According to EAM (force field), tetragonal CuPd2Ta (#139) (remark: doubtful: it relaxed to a cell whose proportions differ from the given one's by over 8%) has a mean atomic volume of 14.8 Å³ per atom.
At the DFT-PBEsol level, tetragonal Cr2CuNi (#123) shows a mean atomic volume of 11.1 Å³ per atom.
According to MACE-MPA-0 (machine-learned potential), rhombohedral C4Hf3NZr2 (#160) has a mean atomic volume of 12.6 Å³ per atom.
According to hybrid DFT (HSE06), rock-salt CaO (Fm-3m) has a mean atomic volume of 13.8 Å³ per atom. As measured, it has a volume of 13.94 Å³/atom (298 K, diffraction).
According to DFT-PBEsol, tetragonal AgPt6Sc (#123) (+1.6% (001) biaxial strain) has a mean atomic volume of 15.6 Å³ per atom.
At the SevenNet-0 (machine-learned potential) level, rhombohedral BC2V6 (#148) (+1% (0001) biaxial strain) shows a mean atomic volume of 11.2 Å³ per atom.
At the hybrid DFT (HSE06) level, monoclinic Cu2S3Si (#9) shows a mean atomic volume of 17.8 Å³ per atom.
According to hybrid DFT (HSE06), cubic Ca6OSc2 (#225) has a mean atomic volume of 31.4 Å³ per atom.
At the DFT (r2SCAN) level, hexagonal BFe6Ge2 (#189) shows a mean atomic volume of 11.4 Å³ per atom.
At the DFT (r2SCAN) level, tetragonal AlKSe2 (#140) shows a mean atomic volume of 26.2 Å³ per atom.
According to HISS, rhombohedral Al3Cu3Ru (#160) (under uniaxial strain of -1% in the [11-20] direction) has a mean atomic volume of 13.5 Å³ per atom.
At the PET-OMat-S (machine-learned potential) level, cubic AsNiZn (#216) shows a mean atomic volume of 15.3 Å³ per atom.
According to BEEF-vdW, tetragonal Cr2Ta3 (#139) (+1.2% (001) biaxial strain) has a mean atomic volume of 15.8 Å³ per atom.
At the DFT (LDA) level, monoclinic AgAl2IS3 (#8) shows a mean atomic volume of 22.9 Å³ per atom.
According to PET-OMat-S (machine-learned potential), orthorhombic ordered Cd0.4Hg0.6S0.4Te0.6 (#44) (at 6 GPa) has a mean atomic volume of 23.7 Å³ per atom.
At the DFT (r2SCAN) level, tetragonal Al9Nb4NiRu2 (#99) shows a mean atomic volume of 15.2 Å³ per atom.
At the DFT-PBEsol level, monoclinic CoPtSi2Zr2 (#12) shows a mean atomic volume of 15.3 Å³ per atom.
According to DFT-PBEsol, tetragonal Co10Mn8NiPd (#139) has a mean atomic volume of 11.2 Å³ per atom.
According to DFT-PBEsol, orthorhombic CGe3Sn (#44) has a mean atomic volume of 18.4 Å³ per atom.
At the DFT (r2SCAN) level, tetragonal B3Cr5 (#140) (+1.5% (001) biaxial strain) shows a mean atomic volume of 9.2 Å³ per atom. When unstrained B3Cr5 (I4/mcm) is measured, the volume is 9.91 Å³/atom (diffraction).
According to hybrid DFT (HSE06), Ta3W3Mo2 (Immm) (-1.2% uniaxial strain along [001]) has a mean atomic volume of 16.4 Å³ per atom.
According to DFT-PBEsol, MnCu4ZnGaSn (P4/mmm) has a mean atomic volume of 13.6 Å³ per atom.
At the HSE06+D3 level, triclinic C4H4Cl2 (#2) shows a mean atomic volume of 13.9 Å³ per atom.
According to PET-OMat-S (machine-learned potential), tetragonal ordered Hf0.5Ti0.5Pd2 (#123) has a mean atomic volume of 16.4 Å³ per atom.